r²SCAN predicts that Cr2 N6 Y3 (No. 12) has an average volume per atom of 12.0 Å³ per atom.

r²SCAN gives Mo5 Nb1 V6 (No. 65) an average volume per atom of 14.5 Å³ per atom.

r2SCAN+rVV10 gives Ce2 Cs1 Se5 (No. 63) an average volume per atom of 31.9 Å³ per atom.

r2SCAN+rVV10 predicts that C4H6BF4LiO2 (No. 19) has an average volume per atom of 9.5 Å³ per atom. Experimentally, C4H6BF4LiO2 (P212121) has a volume of 10.28 Å³/atom (110 K, diffraction).

r²SCAN gives La2AgAu (Pm) an average volume per atom of 28.2 Å³ per atom.

r²SCAN gives As1 O6 V1 Zn1 (No. 163) an average volume per atom of 10.1 Å³ per atom.

r²SCAN predicts that Mg4 Pt1 Rh1 Sn2 (No. 187) has an average volume per atom of 19.3 Å³ per atom.

r²SCAN gives NbCuZn (P21/m) an average volume per atom of 14.5 Å³ per atom.

r²SCAN predicts that Co4GeAs3 (Pm) has an average volume per atom of 13.0 Å³ per atom.

r²SCAN gives Al1 Fe2 Ga1 (No. 123) an average volume per atom of 12.8 Å³ per atom.

r²SCAN predicts that BiF3 (bismuth(III) fluoride) (No. 62) has an average volume per atom of 13.3 Å³ per atom. Experiment gives BiF3 (Fm-3m) a volume of 12.09 Å³/atom (295 K, diffraction).

r²SCAN gives Ac1 Ca1 N4 Os2 (No. 139) an average volume per atom of 14.5 Å³ per atom.